Calculated properties

NaZnP [P63/mmc] / r2SCAN+rVV10 / energy of formation -0.5 eV per atom
Gd2NH2 [P-3m1, No. 164] / r2SCAN / energy of formation -1.2 eV per atom
Zr6Fe8Co14Al [Fm-3m, No. 225] / r2SCAN / energy of formation -0.2 eV per atom
Y3BiS6 [Pm] / r2SCAN+D4 / energy of formation -1.9 eV per atom
CsBF4 [P4_2/nmc, No. 137] / r2SCAN / energy of formation -3.3 eV per atom [measured: CsBF4 (Pnma): formation enthalpy = -1888 kJ/mol (298.15 K, National Bureau of Standards critical evaluation of thermochemical measurements)]
CsNaMn4P4 [P-3m1] / r2SCAN / energy of formation -0.6 eV per atom
CsVP2S7 [C2, No. 5] / PBE / energy of formation -0.6 eV per atom
LiV2F6 [P-31c, No. 163] / r2SCAN+rVV10 / energy of formation -3.2 eV per atom
CeRu3B2 [P6/mmm, No. 191] / PBE / energy of formation -0.5 eV per atom
Ba3Sn2O5(OH)4 [C2/m, No. 12] / r2SCAN+rVV10 / energy of formation -2.1 eV per atom
Cs2HfCl6 [Fm-3m, No. 225] / r2SCAN+rVV10 / energy of formation -2.4 eV per atom
Li3TaS4 [P-43m] / PBE / energy of formation -1.2 eV per atom